orthorhombic S$_8$O (Pca2$_1$), under 8 GPa pressure by HSE06+D3(BJ) → theoretical energy gap 2.73 eV
tetragonal W$_3$MoCu$_2$Ga$_{10}$ (P4/mmm) by PET-OMat-S (machine-learned potential) → formation energy per atom 0.06 eV atom⁻¹
Co3CuAl4 (P3m1) by MS-B86bl → theoretical energy gap 0.00 eV
tetragonal TaNb$_9$ (P4/mmm), +2% isotropic strain within the (001) plane by DFT (r2SCAN) (remark: doubtful: the k-mesh, or the interpolation on it, may be too coarse) → N(E) within ~0.2 eV of E$_F$ 1.546 states/eV per atom
C5H4As2O3Se2 (P-1), at 2 GPa by r2SCAN+D3(BJ) (remark: doubtful) → reciprocal of the direction-averaged inverse hole effective mass 1.678 m0
cubic Ca$_3$GeO$_5$ (P$\bar{4}$3m) by DFT (LDA) → electron effective mass 0.42 m0
stannite Cu$_2$ZnGeSe$_4$ (I$\bar{4}$2m), +1% isotropic strain within the (100) plane by DFT-PBEsol → total energy per atom referenced to zero strain 1.042 meV/atom, mean in-plane stress (negative in compression) 0.781 GPa
hexagonal RuGe (P6/mmm), at the lattice parameters of FeGe by PET-OMat-S (machine-learned potential) → elastic tensor component C$_{44}$ 73.27 GPa, Poisson's ratio from the Hill-averaged bulk and shear moduli 0.415, polycrystalline longitudinal sound velocity 6.472 km/s, transverse elastic wave velocity in the polycrystal 2.472 km/s, elastic-constant Debye temperature T$_D$ 343.1 K
monoclinic Ca$_5$Pt$_4$ (C2/m), +1.5% isotropic strain within the (001) plane by DFT (r2SCAN) → cell length a 10.76 Å, b lattice parameter 4.382 Å, c 10.08 Å, volumetric mass density 7.447 g/cm³, average nearest-neighbor distance ⟨d$_{NN}$⟩ 2.836 Å, shortest Ca nearest-neighbour distance 2.849 Å
tetragonal NbRh$_2$ (I4/mmm) by MACE-MPA-0 (machine-learned potential) → arithmetic mean of the Voigt and Reuss shear moduli 74.20 GPa, isotropic Young's modulus in the Voigt–Reuss–Hill (VRH) scheme 200.0 GPa, elastic tensor component C$_{11}$ 309.0 GPa, elastic tensor component C$_{12}$ 126.7 GPa, elastic tensor component C$_{13}$ 192.7 GPa, elastic tensor component C$_{33}$ 361.5 GPa
rhombohedral Ru$_2$Co$_5$ (R$\bar{3}$m) by DFT (r2SCAN) → total magnetic moment per atom 1.43 μB per atom
trigonal Ca$_2$TeF$_2$ (P$\bar{3}$m1), -1.5% isotropic strain within the (11$\bar{2}$0) plane by DFT (LDA) → theoretical E$_g$ (direct) 1.430 eV
BaLi4Sb2 (R-3m) by MACE-MPA-0 (machine-learned potential) → bulk modulus K 28 GPa
orthorhombic Nb$_3$Pd$_4$Si$_4$ (Immm) by HSE12s → theoretical energy gap 0.00 eV
cubic CuInSn (F$\bar{4}$3m), uniaxial strain ∥ [100]: +2% by MVS → theoretical energy gap 0.00 eV
hexagonal UReB$_3$ (P6$_3$/mmc), uniaxial strain ∥ [11$\bar{2}$0]: +1.6% by optB86b-vdW → V/N 11.4 Å^3/atom; vs measured: unstrained UReB3 (P63/mmc): volume = 11.40 Å³/atom (diffraction)